Calculated properties

PET-MAD-S 1.6 (machine-learned potential) predicts that Ta4Ge3P (R-3m) has a volume per atom of 17.3 Å3/atom. r2SCAN meta-GGA predicts that Sc4Sn3Ge (Pmm2) (-2% uniaxial strain along [001]) has a longest Sn–neighbour distance in the first coordination sphere of 3.204 Å and a ⟨ε⊥⟩ of 0.338 %. HSE06 hybrid DFT predicts that Mn3Si (Pm-3n) (pressurized to 4 GPa) has a net magnetization of 2.94 μB per atom. LDA+U predicts that UNaO3 (Pm-3m) has a bulk modulus of 149 GPa. r2SCAN meta-GGA predicts that Nb2Si3C5 (I-4m2) has a volume per atom of 11.9 Å3/atom. WC gives Ni5Co2Mn (Cmmm) a net magnetization of 1.12 μB per atom. mBEEF predicts that NbOBrI2 (C2/m) has a CBM effective mass of 2.14 m_0. SOGGA gives GeTe3 (P2_1/m) a mean density of states in a window of roughly ±0.2 eV centred on EF of 0.551 states/eV per atom. MACE-MPA-0 (machine-learned potential) predicts that Pd7Co2 (P-31m) has a stiffness matrix element C44 of 58.58 GPa, a νH of 0.338, a polycrystalline longitudinal sound velocity of 4.740 km/s, a polycrystalline shear wave velocity of 2.348 km/s and a Debye temperature from elastic constants of 320.9 K. HSE06 hybrid DFT gives CrHf5N6 (C2/m) (remark: not the ground state) a volume per atom of 11.2 Å3/atom. AK13 predicts that scheelite WSrO4 (-1.5% axial strain in the [110] direction) (remark: doubtful) has a hole eff. mass (directional harmonic avg.) of 3.151 m_0. r2SCAN meta-GGA predicts that D022 VPt3 (I4/mmm) has a volume per atom of 14.8 Å3/atom. Experimentally, it has a volume of 14.36 Å³/atom (diffraction). HSE06 hybrid DFT predicts that SrAsH (R3m) (+1.5% (0001) biaxial strain, out-of-plane dimension fixed) has a CBM effective mass of 0.38 m_0. r²SCAN+D3(BJ) gives C18H10F3NO6S4 (P-1) (at 2 GPa) (remark: doubtful: the cell isn't fully relaxed; without LO-TO splitting) a highest Γ-point phonon frequency of 3238 cm^-1. DFT (PBEsol) predicts that In2Pt2Mg3 (R-3m) has a volume per atom of 18.9 Å3/atom. r2SCAN meta-GGA predicts that Mo5Ta2 (I4/mmm) has a computed energy band gap of 0.00 eV. HSE06 hybrid DFT gives ordered GaSb0.5P0.5 (Pmc2_1) (cell parameters taken from Ga2AsP) a ⟨dNN⟩ of 2.354 Å and a ⟨dNN⟩ (Sb site, 4-fold coordination) of 2.529 Å. PET-OMAD-S+D3(BJ) (machine-learned potential) gives orthorhombic BaSi2 (ε_biax = +0.75% in the (010) plane) a volume per atom of 26.5 Å3/atom. Experiment gives unstrained BaSi2 (Pnma) a volume of 29.03 Å³/atom (diffraction). DFT (PBEsol) predicts that Cd5Hg2S7 (I-4m2) has a volumetric mass density of 5.660 g cm⁻³, a ⟨dNN⟩ of 2.527 Å, an a of 4.133 Å, a c-axis lattice parameter of 40.80 Å and a ⟨dNN⟩ (Cd site, 4-fold coordination) of 2.523 Å. RPA@PBEsol predicts that CuTa (Pm-3m) (remark: doubtful: it includes the strain energy of another functional's geometry) has a formation energy per atom of 0.18 eV per atom. vdW-DF-C09 predicts that NbRb3O4 (I-42m) (ε_biax = +4.5% in the (100) plane) has an energy relative to the unstrained structure of 9.282 meV per atom and an average in-plane stress (tensile positive) of 1.349 GPa. rev-vdW-DF2 predicts that VZrHfSe6 (R3) (cell parameters taken from HfZrTaSe6) has a computed energy band gap of 0.00 eV. r2SCAN meta-GGA gives SnPb2CdS4 (C2/m) a CBM effective mass of 0.27 m_0. DFT (PBEsol) predicts that Ag3ZnCu2Gd6 (I4mm) has a formation energy per atom of -0.27 eV per atom. DFT (PBEsol) predicts that B2 PdMn (Pm-3m) (ε_biax = -2% in the (111) plane) (remark: not the ground state) has a net magnetization of 2.17 μB per atom. r²SCAN+rVV10 gives InCa2 (Cmcm) (remark: doubtful: it includes the strain energy of another functional's geometry) a formation energy per atom of -0.35 eV per atom. MS2 gives rock-salt InP (Fm-3m) (-1.5% biaxial strain in the (001) plane) a mean density of states in a window of roughly ±0.2 eV centred on EF of 0.493 states/eV per atom and an average vF of 7.026 10⁵ m/s. r2SCAN meta-GGA predicts that Rb2Cd2SbBi (P4mm) has a bulk modulus of 21 GPa. DFT (PBEsol) gives Pd3In7 (Im-3m) (-1.2% uniaxial strain along [001]) an energy relative to the unstrained structure of 0.994 meV per atom and a uniaxial tensile stress (negative in compression) of -1.332 GPa. r²SCAN+D3(BJ)-ATM predicts that Sc4Pd3Au (Pm) has a volume per atom of 18.7 Å3/atom. PET-OMAD-S (machine-learned potential) gives RhInCu2 (Pmm2) a Hill-averaged shear modulus GH of 51.91 GPa, an E_VRH of 138.8 GPa, a νH of 0.338, a polycrystalline longitudinal sound velocity of 4.585 km/s, a polycrystalline shear wave velocity of 2.270 km/s and a Debye temperature from elastic constants of 313.2 K. rSCAN gives Al6In2N5As3 (P3m1) (remark: doubtful: it includes the strain energy of another functional's geometry) a formation energy per atom of -0.69 eV per atom.